Simulation summary

## spinel MgSc₂Se₄ (space group Fd3̄m, no. 227)
r2SCAN results
unit-cell edge length a: 11.18 Å
lab value: a = 11.128 Å (powder X-ray diffraction)

## 211 MAX phase AlCV₂, Ge on the Al site, substitution level 1/8
r2SCAN results
unit-cell edge length a: 2.891 Å
lattice constant c: 13.02 Å
mean dopant–neighbour distance over the 12 closest atoms: 2.788 Å
relative variation of the volume per atom: -0.203 %

## Mo3B2 (space group P4/mbm), S substituting for B, 1 in 12
r2SCAN results
unit-cell edge length a: 6.053 Å
lattice constant c: 3.175 Å
mean separation between the doped site and its nearest neighbour (NN): 2.301 Å
relative variation of the volume per atom: 2.004 %

## ScTiRh (space group P4/nmm), Ir substituting for Rh, 1 in 8
r2SCAN results
unit-cell edge length a: 3.066 Å
lattice constant c: 11.31 Å
mean dopant–neighbour distance over the 13 closest atoms: 2.872 Å
relative variation of the volume per atom: 0.082 %

## NbNi₄Rh (space group F4̄3m, no. 216), Co on the Rh site, substitution level 1/4
r2SCAN results
unit-cell edge length a: 6.598 Å
mean dopant–neighbour distance over the 16 closest atoms: 2.757 Å

## B2 RuV (space group Pm3̄m, no. 221), Mg on the vanadium site, substitution level 1/16
r2SCAN results
unit-cell edge length a: 2.990 Å
mean dopant–neighbour distance over the 8 closest atoms: 2.638 Å
relative variation of the volume per atom: 0.392 %

## AlAsIn₄Sb₄ (space group Imm2, no. 44)
r2SCAN results
unit-cell edge length a: 4.516 Å
lattice constant b: 4.516 Å
lattice constant c: 31.97 Å

## BPt₂ (space group Fddd, no. 70)
r2SCAN results
unit-cell edge length a: 6.668 Å
lattice constant b: 8.785 Å
lattice constant c: 10.76 Å
ρ: 16.90 g/cm^3
average nearest-neighbour interatomic distance: 2.165 Å
separation of the closest pair of atoms: 2.165 Å

## As₅Ga₇PSb (space group P1, no. 1), Si on the Ga site (site 3 of 7), substitution level 1/14
r2SCAN results
unit-cell edge length a: 4.085 Å
lattice constant b: 6.962 Å
lattice constant c: 11.98 Å
mean dopant–neighbour distance over the 4 closest atoms: 2.361 Å
relative variation of the volume per atom: 0.081 %

## wurtzstannite Cu₂GeHgS₄, Br on the S site (site 2 of 3), substitution level 1/16
r2SCAN results
unit-cell edge length a: 7.726 Å
lattice constant b: 6.575 Å
lattice constant c: 6.425 Å
mean dopant–neighbour distance over the 4 closest atoms: 2.676 Å
relative variation of the volume per atom: 2.505 %

## Ge₁₁Sn (space group C222, no. 21)
r2SCAN results
unit-cell edge length a: 5.753 Å
lattice constant b: 17.25 Å
lattice constant c: 5.754 Å

## In2S3 (space group I41md), Br substituting for S (2-fold site), 1 in 18
r2SCAN results
unit-cell edge length a: 7.281 Å
lattice constant c: 11.63 Å
mean dopant–neighbour distance over the 2 closest atoms: 2.800 Å
relative variation of the volume per atom: 0.180 %

## Bi₂O₁₀Se₃ (space group C2/c, no. 15), As on the Se site (3-fold site), substitution level 1/6
HSE06 results
unit-cell edge length a: 16.12 Å
lattice constant b: 7.773 Å
lattice constant c: 8.119 Å
mean dopant–neighbour distance over the 3 closest atoms: 1.708 Å
relative variation of the volume per atom: 0.594 %

## CdCl₄CuH₈O₄ (space group P1̄, no. 2), S on the Cl site (2-fold site), substitution level 1/12
PBEsol results
unit-cell edge length a: 3.968 Å
lattice constant b: 7.008 Å
lattice constant c: 8.310 Å
mean separation between the doped site and its nearest neighbour (NN): 2.257 Å
relative variation of the volume per atom: -1.219 %

## famatinite In₀.₂₅Ga₀.₇₅As, Al on the Ga site (site 2 of 2), substitution level 1/12
r2SCAN results
unit-cell edge length a: 5.784 Å
lattice constant c: 11.52 Å
mean dopant–neighbour distance over the 4 closest atoms: 2.451 Å
relative variation of the volume per atom: 0.027 %

## NaRbS (space group P4/nmm, no. 129), Pb on the Na site, substitution level 1/8
r2SCAN results
unit-cell edge length a: 4.679 Å
lattice constant c: 7.850 Å
mean dopant–neighbour distance over the 4 closest atoms: 3.007 Å
relative variation of the volume per atom: 3.399 %

## F₅Rb₂V (space group Immm, no. 71)
PBEsol results
unit-cell edge length a: 3.939 Å
lattice constant b: 6.327 Å
lattice constant c: 11.58 Å
ρ: 3.648 g/cm^3
average nearest-neighbour interatomic distance: 2.137 Å
average bond length from V to its 6 closest atoms: 1.942 Å

## As₃Nb₂P₃Ta₃V (space group C2, no. 5), Ge on the As site (next to 2 Nb and 4 Ta), 11.1% Ge-doped
r2SCAN results
unit-cell edge length a: 4.765 Å
lattice constant b: 11.51 Å
lattice constant c: 7.521 Å
mean dopant–neighbour distance over the 6 closest atoms: 2.602 Å
relative variation of the volume per atom: 0.098 %

## InTe (space group I4/mcm), Gd substituting for In (4-fold site), 1 in 16
PBEsol results
unit-cell edge length a: 8.277 Å
lattice constant c: 7.150 Å
mean dopant–neighbour distance over the 4 closest atoms: 2.971 Å
relative variation of the volume per atom: 0.318 %

## N₇Sc₆Y (space group Immm, no. 71), C on the N site (site 2 of 4), 7.14% C-doped
r2SCAN results
unit-cell edge length a: 3.229 Å
lattice constant b: 4.559 Å
lattice constant c: 22.72 Å
mean dopant–neighbour distance over the 6 closest atoms: 2.346 Å
relative variation of the volume per atom: 0.682 %

## TaCuGa2 (space group P4/mmm), Ge substituting for Ga, 1 in 16
r2SCAN results
unit-cell edge length a: 3.937 Å
lattice constant c: 3.768 Å
mean dopant–neighbour distance over the 12 closest atoms: 2.755 Å
relative variation of the volume per atom: 0.314 %

## Cl₂Ti (space group R3m, no. 160)
r2SCAN+D3(BJ) results
unit-cell edge length a: 3.246 Å
lattice constant c: 18.70 Å
ρ: 3.466 g/cm^3
average nearest-neighbour interatomic distance: 2.450 Å
mean spacing of neighbouring layers: 6.234 Å
lab value: Cl2Ti (C6, P-3m1): density = 3.13 g/cm³

## In3AlN4 (space group Pm), B substituting for Al (site 1 of 2), 1 in 4
r2SCAN results
unit-cell edge length a: 5.487 Å
lattice constant b: 3.456 Å
lattice constant c: 11.85 Å
mean dopant–neighbour distance over the 4 closest atoms: 1.857 Å
relative variation of the volume per atom: -0.878 %

## Mg₃Se₄Te₄Zn₅ (space group Pm, no. 6)
HSE06 results
unit-cell edge length a: 10.14 Å
lattice constant b: 4.265 Å
lattice constant c: 10.15 Å

## cubic PdSe₂, Nb on the Pd site, substitution level 1/8
r2SCAN results
unit-cell edge length a: 6.237 Å
mean dopant–neighbour distance over the 6 closest atoms: 2.577 Å
relative variation of the volume per atom: 0.038 %

## YAB (YAl3B4O12) (space group R32), Zn substituting for Al, 1 in 6
r2SCAN results
unit-cell edge length a: 9.330 Å
lattice constant c: 7.318 Å
mean dopant–neighbour distance over the 6 closest atoms: 2.032 Å
relative variation of the volume per atom: 2.095 %

## Bi₂CaIn₂Sn (space group Pmc2₁, no. 26)
PBEsol results
unit-cell edge length a: 4.675 Å
lattice constant b: 10.74 Å
lattice constant c: 7.043 Å
ρ: 7.574 g/cm^3
average nearest-neighbour interatomic distance: 3.134 Å
separation of the closest pair of atoms: 3.023 Å

## CuNiSn₂ (space group Pmma, no. 51)
r2SCAN results
unit-cell edge length a: 5.026 Å
lattice constant b: 3.988 Å
lattice constant c: 7.221 Å

## Ag₃Sr₃Zn₈ (space group C2/m, no. 12)
r2SCAN results
unit-cell edge length a: 14.23 Å
lattice constant b: 9.411 Å
lattice constant c: 4.506 Å

## MgSn₄Te₅ (space group I4/m, no. 87)
r2SCAN results
unit-cell edge length a: 9.950 Å
lattice constant c: 6.325 Å
ρ: 6.031 g/cm^3
average nearest-neighbour interatomic distance: 3.065 Å
average bond length from Mg to its 6 closest atoms: 3.058 Å

## Ba₃O₉Ru₂Sr (space group P3̄m1, no. 164), Mn on the Ru site, substitution level 1/6
PBEsol results
remark: doubtful
unit-cell edge length a: 5.787 Å
lattice constant c: 7.359 Å
mean dopant–neighbour distance over the 6 closest atoms: 1.942 Å
relative variation of the volume per atom: 0.804 %

## Mg₂PRu₂ (space group P4/mbm, no. 127)
r2SCAN results
unit-cell edge length a: 6.004 Å
lattice constant c: 4.340 Å
ρ: 5.981 g/cm^3
average nearest-neighbour interatomic distance: 2.438 Å
separation of the closest pair of atoms: 2.280 Å